{"compound": "monoclinic HfTaPt₁₀", "space_group": "C2/m", "method": "CHGNet 0.3.0 (machine-learned potential)", "min. optical phonon freq. at Γ (imag. as negative) [1/cm]": 27.67}
{"compound": "cubic LiZrRuBi", "space_group": "F-43m", "method": "DFT (LDA)", "average volume per atom [Å³/atom]": 16.6}
{"compound": "alpha-oxygen (O)", "system": "at 4.5 GPa", "method": "rVV10", "min. optical phonon freq. at Γ (imag. as negative) [1/cm]": 51.81}
{"compound": "rhombohedral silver hexafluoroantimonate(V)", "space_group": "R-3", "system": "at 3 GPa", "method": "PET-MAD-S 1.6 (machine-learned potential)", "average volume per atom [Å³/atom]": 13.9, "measured": "AgSbF6 (Ia-3) at ambient pressure: volume = 14.93 Å³/atom (diffraction)"}
{"compound": "monoclinic barium platinate", "space_group": "C2/m", "method": "DFT-r2SCAN", "average high-frequency dielectric constant": 4.756, "long-wavelength index of refraction (isotropic average)": 2.181}
{"compound": "trigonal Pt₃AuInSn", "space_group": "P3m1", "method": "DFT-HSE06", "electronic DOS in a window of about ±0.2 eV centered on the Fermi energy [states/eV per atom]": 0.319}
{"compound": "tetragonal Rb₂MnI₄", "space_group": "I4/mmm", "system": "-2.25% biaxial strain in the (001) plane", "method": "rMS-RPBEl", "total magnetic moment per atom [μB/atom]": 0.00}
{"compound": "rhombohedral VPbO₂", "space_group": "R-3m", "system": "+1% uniaxial strain along [1-100]", "method": "DFT (LDA)", "total magnetic moment per atom [μB/atom]": 0.43}
{"compound": "orthorhombic Ga₂AlP₃", "space_group": "Cmc2₁", "method": "HISS", "calculated VBM–CBM gap [eV]": 2.61}
{"compound": "hexagonal LuNbN₂", "space_group": "P6₃/mmc", "method": "DFT-PBEsol", "min. optical phonon freq. at Γ (imag. as negative) [1/cm]": 87.48}
{"compound": "rhombohedral InGa₄P₂As₃", "space_group": "R3m", "method": "DFT-HSE06", "a-axis lattice constant [Å]": 4.018, "c [Å]": 49.28, "density ρ [g/cm^3]": 4.920, "average nearest-neighbor distance ⟨dNN⟩ [Å]": 2.423, "smallest first-neighbour distance of arsenic [Å]": 2.458, "distance from arsenic to the furthest atom in its first coordination sphere [Å]": 2.636}
{"compound": "trigonal Cd₃ZnSe₂Te₂", "space_group": "P3m1", "method": "CAM-B3LYP", "calculated VBM–CBM gap [eV]": 3.53}
{"compound": "tetragonal LaRh₂B₂O", "space_group": "I4/mmm", "method": "DFT-r2SCAN", "remark": "without LO-TO splitting", "top zone-centre optical mode [1/cm]": 605}
{"compound": "rhombohedral Ca₃Al₂Te₆", "space_group": "R3", "method": "DFT (LDA)", "ΔEf [eV/atom]": -0.90}
{"compound": "Cs2AuAlH6", "space_group": "Cm", "method": "DFT-PBEsol", "remark": "without LO-TO splitting", "top zone-centre optical mode [1/cm]": 2044}
{"compound": "Ti5Ru3", "space_group": "P4/mmm", "method": "r²SCAN+rVV10", "ΔEf [eV/atom]": -0.65}
{"compound": "tetragonal Mn₄Pt₃Ni", "space_group": "P4/mmm", "system": "on the lattice of Mn4Co3Ni", "method": "DFT-PBEsol", "total magnetic moment per atom [μB/atom]": 1.32}
{"compound": "Na3ScCl6", "space_group": "R-3", "method": "BEEF-vdW", "average volume per atom [Å³/atom]": 25.7}
{"compound": "monoclinic Sr₂WO₅", "space_group": "C2/c", "method": "DFT-PBEsol", "ΔEf [eV/atom]": -2.75}
{"compound": "orthorhombic CaMgAl", "space_group": "Imma", "method": "HISS", "calculated VBM–CBM gap [eV]": 0.00}
{"compound": "orthorhombic Pt₅Ag", "space_group": "Cmmm", "method": "DFT-HSE06", "calculated VBM–CBM gap [eV]": 0.00}
{"compound": "La2Rh", "space_group": "R-3m", "method": "DFT-r2SCAN", "average volume per atom [Å³/atom]": 32.1}
{"compound": "tetragonal Ag₄H₃F", "space_group": "I4/mmm", "method": "DFT-r2SCAN", "min. optical phonon freq. at Γ (imag. as negative) [1/cm]": -451.5}
{"compound": "tetragonal CsKTe", "space_group": "P4₂/mmc", "method": "RS-DDH", "calculated minimum vertical band gap [eV]": 3.384}
{"compound": "monoclinic AuPS₂", "space_group": "Pm", "system": "+1% biaxial strain in the (100) plane", "method": "r²SCAN+D4", "average volume per atom [Å³/atom]": 22.4}
{"compound": "tetragonal TaPt₂", "space_group": "I4/mmm", "method": "PBEsol+SOC", "remark": "doubtful: it includes the strain energy of another functional's geometry", "ΔEf [eV/atom]": -0.70}
{"compound": "tetragonal AgTi₄", "space_group": "I4/mmm", "system": "+1.5% shear strain between [100] and [001]", "method": "PET-OMat-S (machine-learned potential)", "remark": "without LO-TO splitting", "top zone-centre optical mode [1/cm]": 252}
{"compound": "Nb4Rh4Bi3Sb", "space_group": "P-43m", "method": "DFT (LDA)", "electronic DOS in a window of about ±0.4 eV centered on the Fermi energy [states/eV per atom]": 1.176, "highest spin moment of any atom [Bohr magnetons]": 0.001}
{"compound": "tetragonal SrPd₂SiAs", "space_group": "I4mm", "method": "rev-vdW-DF2", "min. optical phonon freq. at Γ (imag. as negative) [1/cm]": 72.97}
{"compound": "tetragonal Ba₄MgCd", "space_group": "P4/mmm", "method": "DFT-PBEsol", "calculated VBM–CBM gap [eV]": 0.00}
{"compound": "tetragonal Ta₂Co", "space_group": "I4/mcm", "system": "+1% biaxial strain in the (110) plane", "method": "DFT-HSE06", "average volume per atom [Å³/atom]": 15.3, "measured": "unstrained Ta2Co (I4/mcm): volume = 15.49 Å³/atom (diffraction)"}
{"compound": "ZrAl3-type Pd3In", "space_group": "I4/mmm", "system": "+2% biaxial strain in the (100) plane, other dimensions held", "method": "DFT-HSE06", "min. optical phonon freq. at Γ (imag. as negative) [1/cm]": 87.19}